r²SCAN predicts that Si4N4SO in Cm has an enthalpy of formation of -1.5 eV/atom.

r²SCAN predicts that MoFe₃Co intermetallic in Cm, monoclinic (remark: doubtful) has an enthalpy of formation of 0.0 eV/atom.

r²SCAN gives MnCo₃Ga₂ intermetallic in Cmmm, orthorhombic (remark: doubtful: it includes the strain energy of another functional's geometry) an enthalpy of formation of -0.2 eV/atom.

rSCAN predicts that TiWSi₂O₈ in Imm2, orthorhombic (superlattice with 1/1 periodicity) has a N(E) within ~0.4 eV of EF of 0.297 states/eV per atom, a spin polarisation of the electronic states near the Fermi level of 29.99 % and a largest on-site spin moment of 0.290 μB.

HSE06 gives ferroelectric lithium metatantalate in R3c, rhombohedral an enthalpy of formation of -2.8 eV/atom. Experiment gives it a formation enthalpy of -2.9418 eV/atom (hexagonal, 298 K).

rev-vdW-DF2 gives barium copper arsenide (BaCuAs) in P6₃/mmc, hexagonal a calculated band gap of 0.0 eV.

PBEsol gives ZrTiNb4Cd2 in P-4m2 (1 + 1 superlattice) an enthalpy of formation of 0.1 eV/atom.

B3PW91 predicts that zircon-type LuVO4 in I41/amd has a calculated band gap of 4.7 eV. In experiments on it, the optical gap is 3.76 eV (at an unstated temperature, by optical absorption, on a single crystal).